Task: estimate the HSE result for B2 RuAl (+0.8% equibiaxial strain in (110)).
Answer: calculated band gap Eg 0.00 eV
When unstrained RuAl (Pm-3m) is measured, the band gap is 0 eV (metallic, no gap).